DFT-r2SCAN gives GaInBa3Ge2 (Imm2) a shear modulus μ of 22.3 GPa, a Young's modulus E of 55.2 GPa, a Poisson ratio (ν) of 0.24, a density of 5.34 g/cm3, an incompressibility K of 35.2 GPa and a universal anisotropy factor AU of 0.42.

r²SCAN+rVV10 gives C11H16Cl2CuN4 (P-1) a shear modulus μ of 7.3 GPa, a Young's modulus E of 19.6 GPa, a Poisson ratio (ν) of 0.35, a density of 1.77 g/cm3, an incompressibility K of 18.2 GPa and a universal anisotropy factor AU of 3.3.

r²SCAN+rVV10 gives Al2CaCl8 (I4_1/acd) a shear modulus μ of 3.0 GPa, a Young's modulus E of 8.4 GPa, a Poisson ratio (ν) of 0.41, a density of 2.03 g/cm3, an incompressibility K of 15.5 GPa and a universal anisotropy factor AU of 1.1.

DFT-r2SCAN predicts that Ni8Sb (I4/mmm) has a shear modulus μ of 83.2 GPa, a Young's modulus E of 219 GPa, a Poisson ratio (ν) of 0.32, a density of 9.55 g/cm3, an incompressibility K of 200 GPa and a universal anisotropy factor AU of 0.71.

DFT-r2SCAN predicts that Cu5Pd6Fe (Cmmm) has a shear modulus μ of 52.0 GPa, a Young's modulus E of 142 GPa, a Poisson ratio (ν) of 0.36, a density of 10.5 g/cm3, an incompressibility K of 175 GPa and a universal anisotropy factor AU of 5.0.

DFT-r2SCAN predicts that ZnPtBa (P-6m2) has a shear modulus μ of 22.3 GPa, a Young's modulus E of 59.4 GPa, a Poisson ratio (ν) of 0.33, a density of 8.45 g/cm3, an incompressibility K of 56.5 GPa and a universal anisotropy factor AU of 0.31.

DFT-r2SCAN gives GaTi4SiN2 (P-6m2) a shear modulus μ of 119 GPa, a Young's modulus E of 292 GPa, a Poisson ratio (ν) of 0.23, a density of 5.23 g/cm3, an incompressibility K of 181 GPa and a universal anisotropy factor AU of 0.15.

Measurements on Li4GeS4 (Pnma) find a density of 2.255 g/cm³ (orthorhombic, X-ray density). DFT-r2SCAN predicts that Li4GeS4 (Pnma) has a shear modulus μ of 17.7 GPa, a Young's modulus E of 45.5 GPa, a Poisson ratio (ν) of 0.28, a density of 2.26 g/cm3, an incompressibility K of 34.7 GPa and a universal anisotropy factor AU of 0.22.

r²SCAN+rVV10 predicts that PdSr2Sb2 (C2/m) has a shear modulus μ of 24.7 GPa, a Young's modulus E of 63.5 GPa, a Poisson ratio (ν) of 0.28, a density of 5.96 g/cm3, an incompressibility K of 46.4 GPa and a universal anisotropy factor AU of 0.60.

DFT-r2SCAN gives PtCa6Sr2 (Fm-3m) a shear modulus μ of 9.6 GPa, a Young's modulus E of 24.3 GPa, a Poisson ratio (ν) of 0.27, a density of 2.70 g/cm3, an incompressibility K of 17.7 GPa and a universal anisotropy factor AU of 1.3.

DFT-r2SCAN gives MgP2 (P4_32_12) a shear modulus μ of 24.7 GPa, a Young's modulus E of 65.0 GPa, a Poisson ratio (ν) of 0.31, a density of 2.07 g/cm3, an incompressibility K of 58.2 GPa and a universal anisotropy factor AU of 0.34.

Experimentally, CdS (P63mc) has a shear modulus of 15 GPa, a Young's modulus of 45 GPa and a Poisson's ratio of 0.38. Experimentally, CdS (wurtzite, P63mc) has a bulk modulus of 62 GPa (298 K). Experimentally, CdS (wurtzite, zincblende) has a density of 4.82 g/cm³ (300 K). r²SCAN+rVV10 predicts that cadmium sulphide (R3m) has a shear modulus μ of 16.0 GPa, a Young's modulus E of 44.2 GPa, a Poisson ratio (ν) of 0.38, a density of 4.79 g/cm3, an incompressibility K of 63.0 GPa and a universal anisotropy factor AU of 0.35.

DFT-r2SCAN predicts that RhSrF6 (R-3) has a shear modulus μ of 28.3 GPa, a Young's modulus E of 71.9 GPa, a Poisson ratio (ν) of 0.27, a density of 4.96 g/cm3, an incompressibility K of 51.8 GPa and a universal anisotropy factor AU of 0.34.

DFT-r2SCAN gives BaPd2Au3 (P6/mmm) a shear modulus μ of 39.6 GPa, a Young's modulus E of 106 GPa, a Poisson ratio (ν) of 0.33, a density of 12.5 g/cm3, an incompressibility K of 105 GPa and a universal anisotropy factor AU of 0.19.

DFT-r2SCAN gives RhMgGe (Pnma) a shear modulus μ of 44.7 GPa, a Young's modulus E of 120 GPa, a Poisson ratio (ν) of 0.34, a density of 6.81 g/cm3, an incompressibility K of 123 GPa and a universal anisotropy factor AU of 0.35.

DFT-r2SCAN predicts that Ni3Co4 (P6_3/m) has a shear modulus μ of 101 GPa, a Young's modulus E of 263 GPa, a Poisson ratio (ν) of 0.30, a density of 9.22 g/cm3, an incompressibility K of 224 GPa and a universal anisotropy factor AU of 0.12.

Experimentally, Y2Si2O7 (C2/m) has a shear modulus of 65 GPa and a Poisson's ratio of 0.32. Experimentally, Y2Si2O7 (beta (type C), C2/m) has a Young's modulus of 188 GPa (ceramic, 300 K, nanoindentation). Experimentally, Y2Si2O7 (phase not stated) has a density of 4.06 g/cm³. Experimentally, Y2Si2O7 (γ, P21/c) has a bulk modulus of 112 GPa (ceramic). DFT-r2SCAN gives yttrium pyrosilicate (Pnma) a shear modulus μ of 66.8 GPa, a Young's modulus E of 169 GPa, a Poisson ratio (ν) of 0.27, a density of 4.09 g/cm3, an incompressibility K of 119 GPa and a universal anisotropy factor AU of 0.52.

DFT-r2SCAN gives Ru2IrO6 (P321) a shear modulus μ of 87.4 GPa, a Young's modulus E of 235 GPa, a Poisson ratio (ν) of 0.34, a density of 8.69 g/cm3, an incompressibility K of 241 GPa and a universal anisotropy factor AU of 1.6.

DFT-r2SCAN predicts that Zn3AuCa (I4mm) has a shear modulus μ of 18.2 GPa, a Young's modulus E of 50.3 GPa, a Poisson ratio (ν) of 0.38, a density of 7.51 g/cm3, an incompressibility K of 68.6 GPa and a universal anisotropy factor AU of 1.2.

DFT-r2SCAN gives Al2ZnMg8 (Immm) a shear modulus μ of 21.4 GPa, a Young's modulus E of 55.8 GPa, a Poisson ratio (ν) of 0.30, a density of 2.29 g/cm3, an incompressibility K of 46.9 GPa and a universal anisotropy factor AU of 1.2.

DFT-r2SCAN predicts that Zn2AuCaGe (I4mm) has a shear modulus μ of 31.6 GPa, a Young's modulus E of 83.6 GPa, a Poisson ratio (ν) of 0.32, a density of 7.59 g/cm3, an incompressibility K of 77.7 GPa and a universal anisotropy factor AU of 0.48.

DFT-r2SCAN predicts that Rh4NiCo3 (I4/mmm) has a shear modulus μ of 96.1 GPa, a Young's modulus E of 252 GPa, a Poisson ratio (ν) of 0.31, a density of 10.6 g/cm3, an incompressibility K of 221 GPa and a universal anisotropy factor AU of 1.5.

DFT-r2SCAN predicts that BiGeF7 (P2_1) has a shear modulus μ of 28.9 GPa, a Young's modulus E of 70.4 GPa, a Poisson ratio (ν) of 0.22, a density of 5.44 g/cm3, an incompressibility K of 38.6 GPa and a universal anisotropy factor AU of 2.2.

DFT-r2SCAN gives Al3CrY3Si2 (P-62m) a shear modulus μ of 72.4 GPa, a Young's modulus E of 172 GPa, a Poisson ratio (ν) of 0.19, a density of 4.29 g/cm3, an incompressibility K of 90.8 GPa and a universal anisotropy factor AU of 0.21.

DFT-r2SCAN predicts that SnAlSr (P6_3/mmc) has a shear modulus μ of 30.9 GPa, a Young's modulus E of 74.4 GPa, a Poisson ratio (ν) of 0.21, a density of 4.48 g/cm3, an incompressibility K of 39.1 GPa and a universal anisotropy factor AU of 0.67.

DFT-r2SCAN predicts that Nb4Rh3Ir (Pmmm) has a shear modulus μ of 87.8 GPa, a Young's modulus E of 235 GPa, a Poisson ratio (ν) of 0.34, a density of 11.5 g/cm3, an incompressibility K of 244 GPa and a universal anisotropy factor AU of 1.5.

DFT-r2SCAN gives Zr4MgC3 (R-3m) a shear modulus μ of 83.0 GPa, a Young's modulus E of 203 GPa, a Poisson ratio (ν) of 0.23, a density of 5.50 g/cm3, an incompressibility K of 120 GPa and a universal anisotropy factor AU of 1.4.

DFT-r2SCAN gives Heusler TiFe2Si a shear modulus μ of 171 GPa, a Young's modulus E of 419 GPa, a Poisson ratio (ν) of 0.22, a density of 6.93 g/cm3, an incompressibility K of 251 GPa and a universal anisotropy factor AU of 0.01.

DFT-r2SCAN gives AgCu4Y (F-43m) a shear modulus μ of 41.8 GPa, a Young's modulus E of 112 GPa, a Poisson ratio (ν) of 0.34, a density of 8.41 g/cm3, an incompressibility K of 118 GPa and a universal anisotropy factor AU of 0.01.

DFT-r2SCAN predicts that SrRuRhP2 (I-4m2) has a shear modulus μ of 47.6 GPa, a Young's modulus E of 123 GPa, a Poisson ratio (ν) of 0.29, a density of 6.33 g/cm3, an incompressibility K of 90.1 GPa and a universal anisotropy factor AU of 3.4.

r²SCAN+rVV10 predicts that C3H10CdNO7P (Cc) has a shear modulus μ of 15.4 GPa, a Young's modulus E of 40.5 GPa, a Poisson ratio (ν) of 0.32, a density of 2.64 g/cm3, an incompressibility K of 35.7 GPa and a universal anisotropy factor AU of 1.5.

DFT-r2SCAN predicts that HfMn6Ge6 (P6/mmm) has a shear modulus μ of 103 GPa, a Young's modulus E of 250 GPa, a Poisson ratio (ν) of 0.22, a density of 8.59 g/cm3, an incompressibility K of 147 GPa and a universal anisotropy factor AU of 0.21.